Mg7CuO8 (P4/mmm, tetragonal), neutral O vacancy defect (site 1 of 4), 64-atom cell / r2SCAN / mean outward shift of the defect site's first shell of neighbours: 0.176 Å / largest shift of a host atom: 0.220 Å
C40 titanium disilicide (P6222, hexagonal) / r2SCAN / lattice constant a: 4.707 Å / lattice constant c: 6.557 Å [observed: TiSi2 (P6422): a = 4.71, c = 6.53 Å (film, convergent-beam electron diffraction with pattern matching)]
rhombohedral B13C2, N substitutional on B (next to 5 B and 1 C), 1 in 52 / SevenNet-0 (machine-learned potential) / substitution energy: 1.67 eV
Cd2Hg2SeTe3 (Pmm2, orthorhombic), Cu substitutional on Hg, 1 in 8 / HSE06 / theoretical widest gap near the Fermi level: 0.584 eV / theoretical gap between filled and empty levels: 0.000 eV
Zr2TiGeO8 (P1, triclinic), neutral Zr vacancy defect (site 1 of 2), 36-atom cell, from the pure elements / PBEsol / formation energy: 15.46 eV
CoPt2Ni (I4/mmm), (100) surface, 7.5 Å film / HSE06 (remark: doubtful: the cells may be in different spin or electronic states, so their differences needn't come from the stated change) / density of states within about 0.2 eV of the Fermi level: 0.296 states/eV per atom / spin polarisation near the Fermi level: -32.06 % / largest spin moment on one atom: 2.519 μB
Te2Se (R3m, rhombohedral) / rVV10 (remark: doubtful) / electron effective mass: 0.11 m_e
TaW3Mo4 (100) surface (Immm, orthorhombic), 7.9 Å film / PET-OMat-S (machine-learned potential) / surface energy: 3.51 J/m2
ordered Hf2.5Zr1.5N (C2/c, monoclinic), neutral Hf vacancy defect (12-fold site), 40-atom cell, from the pure elements / r2SCAN / formation energy: 2.65 eV
LaAuAs (P63/mmc, hexagonal), Si substitutional on As, 1 in 8 / vdW-DF-cx / density of states within about 0.4 eV of the Fermi level: 0.638 states/eV per atom
CaY2Te3 (P-3m1), (11-20) surface, 6.5 Å film / HSE06 / theoretical band gap: 0.00 eV
Fe2CoPt2Ni (110) surface (P4mm, tetragonal), 3.7 Å film / PBEsol / surface energy: 2.46 J/m2
cesium tetrahydridoborate (110) surface (F-43m, cubic), 12.8 Å film / rev-vdW-DF2 / electron affinity: 1.56 eV
silver mercuric iodide (101) surface (I-42m, tetragonal), 11.3 Å film / r2SCAN / surface energy: 0.11 J/m2
Ca2Ni3GaSi4 (P-4m2, tetragonal) / r2SCAN / lattice constant a: 3.959 Å / lattice constant c: 9.896 Å
MgNi2O5 (C2221, orthorhombic), neutral O vacancy defect (next to 2 Mg and 2 Ni), 32-atom cell / PBEsol / theoretical gap between filled and empty levels: 0.146 eV
MnIn2SnO6 (R3, rhombohedral), neutral Mn self-interstitial, 40-atom cell, from the pure elements / PBEsol / formation energy: 3.54 eV
VPd6Sb (P4/mmm, tetragonal), neutral Pd vacancy defect (next to 8 Pd and 4 Sb), 32-atom cell / PBEsol+DMFT / largest lasting moment of a d shell in the paramagnet: 2.010 μB / largest instantaneous moment of a d shell: 2.587 μB
BaAu2In (R-3m), neutral In interstitial, 32-atom cell, from the pure elements / r2SCAN+SOC (remark: doubtful: it includes the strain energy of another functional's geometry) / formation energy: 0.57 eV
AgCuAl6 (Fm-3m) / MS-PBEl (remark: doubtful) / density of states within about 0.4 eV of the Fermi level: 0.381 states/eV per atom
In2Ga5Sb7 (Cm), Te substituting for Sb (site 1 of 7), 7.14% Te / r2SCAN / lattice constant a: 14.68 Å / lattice constant b: 4.459 Å / lattice constant c: 13.34 Å / mean distance from the doped site to its 4 nearest neighbours: 2.853 Å / change in volume per atom: 1.538 %
PtNiS4 (P2/m), sheet, 1 layer / rMS-RPBEl (remark: doubtful: it includes the strain energy of another functional's geometry) / formation energy: -0.22 eV/atom
ordered Sn0.4Si0.2Ge0.4 (C2/m, monoclinic) / PET-OMAD-S (machine-learned potential) / bulk modulus: 64 GPa
La2InGa4Al3 (P-4m2, tetragonal), Si substitutional on Ga (site 1 of 3), 1 in 12 / r2SCAN / density of states within about 0.4 eV of the Fermi level: 0.438 states/eV per atom
W3S5Te (Cm, monoclinic) / vdW-DF (remark: doubtful: it includes the strain energy of another functional's geometry) / formation energy: -0.71 eV/atom
CaPtAl4 (P21/m, monoclinic), Zn substitutional on Al (4-fold site), 1 in 16 / BLYP / density of states within about 0.4 eV of the Fermi level: 0.338 states/eV per atom
silicon(II) chloride (Pnma, orthorhombic), P substitutional on Si, 1 in 8 / r2SCAN+D3(BJ) (remark: doubtful) / theoretical widest gap near the Fermi level: 0.825 eV
TiZrO (P3m1, trigonal) / r2SCAN / elastic constant C33: 318.2 GPa / elastic constant C44: 104.1 GPa / Poisson's ratio (Hill average): 0.258 / longitudinal speed of sound in a polycrystal: 7.213 km/s / transverse speed of sound in a polycrystal: 4.118 km/s / elastic Debye temperature: 563.4 K
ScNi, thin (110)-oriented layer, about 9 Å thick, with Pt for the outermost Ni / LDA / density of states within about 0.2 eV of the Fermi level: 0.677 states/eV per atom
CsCl-type CaPd (110) surface (Pm-3m, cubic), 9.8 Å film / HISS / density of states within about 0.2 eV of the Fermi level: 0.359 states/eV per atom
skutterudite BaFe4Sb12 / AM05 / density of states within about 0.4 eV of the Fermi level: 0.757 states/eV per atom / spin polarisation near the Fermi level: -51.58 % / largest spin moment on one atom: 0.576 μB
calcium zirconium trioxide (010) surface (Cmcm, orthorhombic), 5.2 Å film / PBEsol / ionization potential: 3.28 eV